Experimentally, CaB2SnO6 (R-3) has a refractive index of 1.66 (at 589 nm, along c, mineral optical data) and a size of the birefringence of 0.118 (nordenskioldine). DFT-r2SCAN predicts that nordenskiöldine (CaB2SnO6) has an ε∞ (isotropic average) of 3.092, an isotropically averaged refractive index n(λ → ∞) of 1.758 and a birefringence n∥ − n⊥ relative to the optic axis of -0.121. DFT-HSE06 predicts that La_{Y} in Al1 Cu1 Mg3 Y3 Zn1 in P-6 (substituted fraction x = 1/9) (remark: doubtful: it includes the strain energy of another functional's geometry) has an energy of substitution of 0.2 eV.